With DFT (r2SCAN), we obtain for MgCdTeS (space group No. 6) a mean electronic relative permittivity of 5.340 and a long-wavelength refractive index (mean over directions) of 2.311.

Calculations on intermetallic CaLaAuCu (space group No. 38) (using the CaLaPdCu cell parameters) with HSE12s yield a theoretical band gap of 0.00 eV.

With MS1, we obtain for Ag3AuSe2 (space group R-3m) a hole mass (harmonic mean over directions) of 0.627 m_e.

With optB86b-vdW, we obtain for ZrNbTiN3 (space group P-3m1) a volume of 10.8 Å³ per atom.

With DFT (LDA), we obtain for vanadium iridium carbide (V₂IrC) (space group No. 160) (under uniaxial strain of +1% in the [11-20] direction, other dimensions fixed) a density of states within about 0.2 eV of the Fermi level of 0.634 states/eV per atom and a mean Fermi velocity of 2.943 10⁵ m/s.

Calculations on intermetallic RhPtCu₄ (space group No. 123) with PET-OMAD-S (machine-learned potential) yield a bulk modulus of 176 GPa.

Calculations on lithium strontium phosphide (LiSrP) (space group No. 129) with HISS+SOC yield a theoretical band gap of 1.81 eV.

Calculations on Ga₃AlN₂P₂ (space group No. 156) with PET-OMat-S (machine-learned potential) yield a formation energy of -0.36 eV per atom.

With r²SCAN+D3(BJ)-ATM, we obtain for HfZr₂GeO₈ (space group No. 111) (remark: doubtful: it includes the strain energy of another functional's geometry) a formation energy of -3.32 eV per atom.

Calculations on intermetallic PtAu₂Zn (space group No. 119) with MACE-MPA-0 (machine-learned potential) yield a formation energy of -0.19 eV per atom.

With HSE12s, we obtain for hafnium zirconium carbide (Hf₂Zr₂C) (space group No. 164) an elastic constant C33 of 237.8 GPa, an elastic constant C44 of 59.06 GPa, a Poisson's ratio (Hill average) of 0.238, a longitudinal speed of sound in a polycrystal of 4.895 km/s, a transverse speed of sound in a polycrystal of 2.871 km/s and an elastic Debye temperature of 353.0 K.

Calculations on ordered In₀.₇₅Ga₀.₂₅P (space group No. 6) with DFT-PBEsol yield a volume of 24.0 Å³ per atom.

Calculations on intermetallic Cr₂In (space group No. 139) with hybrid DFT (HSE06) yield an elastic Debye temperature of 493.9 K.

With evGW0@r²SCAN, we obtain for strontium titanium nitride (SrTiN₂) (space group No. 166) (using the SrHfN₂ cell parameters) a theoretical smallest direct gap of 1.414 eV. Measurements on unstrained SrTiN2 (P4/nmm) find a band gap of 1.63 eV (polycrystal, optical absorption edge).

With DFT-PBEsol, we obtain for SO₃ (space group No. 52) (remark: without LO-TO splitting) a highest zone-center phonon of 934 cm⁻¹.

Calculations on Zn₃Al₂S₅Se (space group No. 146) with DFT-PBEsol (remark: without LO-TO splitting) yield a highest zone-center phonon of 430 cm⁻¹.

Calculations on SrAu (space group R-3m) with vdW-DF-C09 yield a density of states within about 0.2 eV of the Fermi level of 0.455 states/eV per atom, a mean Fermi velocity of 6.363 10⁵ m/s, a shear modulus (Hill average) of 8.17 GPa, a Young's modulus (Hill average) of 22.44 GPa, an elastic constant C11 of 75.92 GPa and an elastic constant C12 of 53.34 GPa.

With DFT (r2SCAN), we obtain for Cs₂KMoBrF₅ (space group No. 107) ((001) plane strained biaxially by +1.5%) a volume of 24.1 Å³ per atom.

Calculations on Zr2Zn (space group I4/mmm) with TPSS yield a density of states within about 0.2 eV of the Fermi level of 1.080 states/eV per atom and a mean Fermi velocity of 3.195 10⁵ m/s.

Calculations on ScBa2TaO6 (space group Amm2) with DFT (LDA) (remark: doubtful) yield a volume of 13.5 Å³ per atom.

With r²SCAN+rVV10, we obtain for rhombohedral BN (under biaxial strain of +1.5% in the (0001) plane, other dimensions fixed) an energy relative to the unstrained cell of 13.17 meV/atom and a mean in-plane stress, positive in tension of 15.93 GPa.

With DFT-PBEsol, we obtain for Ti₂Pt₂S₆TeSe (space group No. 8) (remark: doubtful: it includes the strain energy of another functional's geometry) a formation energy of -0.86 eV per atom.

Calculations on BaMgAsCl (space group No. 129) with DFT-PBEsol yield a bulk modulus of 38 GPa.

With GFN1-xTB (tight binding), we obtain for NiAs-type AlAs (space group P63/mmc) (+2.4% biaxial strain in the (0001) plane, other dimensions held) (remark: doubtful: it relaxed to a cell whose proportions differ from the given one's by over 8%; without LO-TO splitting) a highest zone-center phonon of 262 cm⁻¹. In experiments on unstrained AlAs (zinc blende, F-43m), the highest zone-centre phonon is 363 cm⁻¹ (Raman).